In the lab, Pd (Fm-3m) shows a = 3.888 Å (fcc) and a density of 12 g/cm³ (at STP). r²SCAN gives Pd (Fm-3m) a lattice constant a of 3.914 angstrom, a crystallographic density D_x of 11.79 g/cm3 and an average distance from each atom to its closest neighbor of 2.768 angstrom. As measured, CuAlO2 (rhombohedral, R-3m) at ambient pressure has a density of 5.104 g/cm³ (X-ray). PBE predicts that CuAlO2 (copper aluminum oxide) (P3m1) (at 4 GPa) has a lattice constant a of 3.040 angstrom, a c of 5.503 angstrom, a crystallographic density D_x of 4.619 g/cm3, an average distance from each atom to its closest neighbor of 1.828 angstrom and a mean distance d_avg of the 4 nearest atoms from the Al site of 1.813 angstrom. Experimentally, ZrCo2 (Fd-3m) has a = 6.95 Å and a density of 8.46 g/cm³. PBEsol predicts that ZrCo2 (Fd-3m) has a lattice constant a of 6.799 angstrom, a crystallographic density D_x of 8.839 g/cm3 and an average distance from each atom to its closest neighbor of 2.542 angstrom. PBEsol predicts that TiSn3S6Se2 (Cm) has a lattice constant a of 12.35 angstrom, a b-axis lattice constant of 7.495 angstrom, a c of 7.176 angstrom, a crystallographic density D_x of 4.528 g/cm3, an average distance from each atom to its closest neighbor of 2.504 angstrom and a β (conventional cell) of 123.6 degrees. PBE predicts that ordered Mg0.5Zn0.5O (P-4m2) (-2.4% biaxial strain parallel to (110)) has a lattice constant a of 3.292 angstrom, a c of 4.454 angstrom, a crystallographic density D_x of 4.192 g/cm3, an average distance from each atom to its closest neighbor of 1.982 angstrom, a shortest Zn–neighbor distance in the first coordination shell of 1.998 angstrom and a longest center-to-vertex distance in the Zn coordination polyhedron of 1.998 angstrom. PBEsol predicts that In3Al3P4As2 (Cm) (+1.6% biaxial strain parallel to (010)) has a lattice constant a of 15.27 angstrom, a b-axis lattice constant of 4.012 angstrom, a c of 9.815 angstrom, a crystallographic density D_x of 4.014 g/cm3, an average distance from each atom to its closest neighbor of 2.445 angstrom and a shortest P–neighbor distance in the first coordination shell of 2.381 angstrom. PBE+D3(BJ) predicts that P2Se3 (P21/c) (+1.2% uniaxial strain along [100]) has a lattice constant a of 5.566 angstrom, a b-axis lattice constant of 13.23 angstrom, a c of 8.257 angstrom, a crystallographic density D_x of 4.025 g/cm3, an average distance from each atom to its closest neighbor of 2.304 angstrom and a shortest P–neighbor distance in the first coordination shell of 2.294 angstrom. PBE predicts that MgCdZn2O4 (P3m1) has a lattice constant a of 3.359 angstrom, a c of 21.97 angstrom, a crystallographic density D_x of 5.127 g/cm3 and an average distance from each atom to its closest neighbor of 2.029 angstrom.